Computed values

compound  symmetry  case  functional  remark  result  experimental value
monoclinic MgZnCdO3  Cm  -  r²SCAN  -  calculated density 5.253 g cm⁻³; average nearest-neighbor distance 2.004 Å; unit-cell edge length a 17.38 Å; b-axis lattice constant 3.316 Å; c lattice constant 5.805 Å; angle between the a and c axes of the conventional cell 109.0 degrees  -
orthorhombic MgSn4GeO6  Pmm2  -  r²SCAN  doubtful: it includes the strain energy of another functional's geometry  enthalpy of formation -1.5 eV atom⁻¹  -
triclinic InGaAlAs3  P1  neutral Al-on-Ga antisite defect (Al_{Ga}) (site 2 of 2), 24-site supercell  PBEsol  -  calculated width of the largest electronic gap close to EF 0.391 eV; calculated HOMO-LUMO gap 0.391 eV  -
hexagonal ordered W0.5Mo0.5S2  P-6m2  Cl at the S position (Cl_{S}) (next to 3 W), substitution level 1/16  PBE+D3(BJ)  -  unit-cell edge length a 3.145 Å; c lattice constant 12.11 Å; average distance from the impurity site to the 3 nearest atoms 2.509 Å; volume change per atom -0.368 %  -
AuCrS2  R-3m  neutral C interstitial, 32-atom cell, from the pure elements  r²SCAN  doubtful: it includes the strain energy of another functional's geometry  formation energy 4.6 eV  -
hexagonal SnO2  P6_3/mmc  -  PBEsol  -  enthalpy of formation -1.2 eV atom⁻¹  SnO2 (rutile, P42/mnm): formation enthalpy -138.8 kcal/mol
AlB2-type TiB2  -  -  PBEsol  -  unit-cell edge length a 3.017 Å; c lattice constant 3.185 Å; calculated density 4.595 g cm⁻³; average nearest-neighbor distance 1.948 Å; shortest interatomic distance 1.742 Å  a = 3.028, c = 3.228 Å, density 4.53 g/cm³ (AlB2 type (C32), X-ray density)
Co2B  I4/mcm  -  PBEsol  -  density of electronic states g(E) within roughly 0.2 eV on either side of the Fermi level 1.064 states/eV per atom; spin polarisation near the Fermi level -49.62 %; highest spin moment of any atom 0.902 μB  ordered moment 0.8 μB (tetragonal CuAl2-type, for Co)
KLaHf2O6  Imm2  (100) surface, 8.8 Å film  PBE  doubtful: the cells may differ in a second way, such as a distortion that only some of them made, so their differences needn't come from the stated change  surface energy per unit area 1.1 J m⁻²  -
trigonal PtSeTe  P3m1  -  PBEsol  -  density of electronic states g(E) within roughly 0.2 eV on either side of the Fermi level 0.340 states/eV per atom  -
AgCu5Sn2  Amm2  Au substituting for Cu (site 1 of 3), 10% Au  PBEsol  -  density of electronic states g(E) within roughly 0.4 eV on either side of the Fermi level 0.276 states/eV per atom  -
Ru3Ir  P-3m1  Fe substituting for Ir, 25% Fe  PBEsol  -  net spin magnetization integrated over the cell 1.363 μB; highest spin moment of any atom 1.691 μB  -
rock-salt AgCl  -  (001)-oriented surface, film thickness 8.4 Å  PBEsol  -  electron affinity (EA) 4.6 eV  AgCl (Fm-3m): electron affinity 3 eV
CuNiTe2  -  (10-10)-cut slab, ca. 7 Å thick  PBEsol  -  electron work function 4.7 eV  -
tetragonal B2NAs  P-4m2  S at the As position (S_{As}), substitution level 1/8  r²SCAN  doubtful: it includes the strain energy of another functional's geometry  ΔE_sub 0.0 eV  -
hexagonal Au2AlSn  P-6m2  (11-20)-oriented surface, film thickness 8.2 Å  PBEsol  -  electron work function 4.4 eV  -
SnSb2Te4  R-3m  sheet, 1 layer  rev-vdW-DF2  -  electron affinity (EA) 4.4 eV  -
rhombohedral InBP2  R3m  Ge at the P position (Ge_{P}) (4-fold site), substitution level 1/14  PBE  -  unit-cell edge length a 3.643 Å; c lattice constant 19.24 Å; mean dopant–nearest-neighbour distance 2.044 Å; volume change per atom -0.482 %  -
orthorhombic Pd3Pt3Ga2  Fmmm  -  PBE  -  average distance from Pd to its 12 nearest neighbors 2.780 Å  -
tetragonal In5AlP6  P-4m2  neutral P vacancy (V_{P}) (site 2 of 3), 24-site supercell  PBEsol  -  mean outward relaxation of the nearest neighbours around the defect -0.243 Å; largest host-atom relaxation distance 0.255 Å  -
VSnSe4  P2/m  -  PBE+D3(BJ)  -  atomic volume 22 Å³/atom  -
monoclinic In4AlGaP3As3  Cm  -  PET-OMat-S (machine-learned potential)  -  enthalpy of formation -0.3 eV atom⁻¹  -
2H-GaP  -  (11-20)-oriented surface, film thickness 9.6 Å  HSE06@PBE  -  ionisation energy 5.9 eV  GaP (F-43m): ionisation energy 6.01 eV
orthorhombic PtSi  Pnma  -  LDA  -  density of electronic states g(E) within roughly 0.2 eV on either side of the Fermi level 0.226 states/eV per atom  -
RbK3Se2Br6Cl6  R3m  -  SevenNet-l3i5 (machine-learned potential)  doubtful: it includes the strain energy of another functional's geometry  enthalpy of formation -1.1 eV atom⁻¹  -
orthorhombic HfZr2N3  Immm  -  SevenNet-l3i5 (machine-learned potential)  without LO-TO splitting  highest Γ-point phonon frequency 477 cm^-1  -
trigonal SiSSe  P3m1  -  optB86b-vdW  -  atomic volume 20 Å³/atom  -
monoclinic Hf3Zr2SnO2  C2  -  PBE  -  density of electronic states g(E) within roughly 0.4 eV on either side of the Fermi level 0.594 states/eV per atom  -
tetragonal HfO2  P4_2/nmc  (100)-oriented surface, film thickness 8.9 Å  HSE06@PBE  -  calculated energy gap 4.9 eV  bulk HfO2 (phase not stated): band gap 5.9 eV
monoclinic ordered WS1.25Te0.75  Pm  -  HSE06@PBE  -  calculated width of the largest electronic gap close to EF 0.646 eV; calculated HOMO-LUMO gap 0.646 eV  -
monoclinic ordered Mg0.5Zn0.5SiN2  P2/m  -  mBJ  -  calculated energy gap 3.6 eV  -
Mg2Cl3Br  P-6m2  (11-20) surface, 10.8 Å film  HSE03  -  calculated minimum direct band gap 4.024 eV  -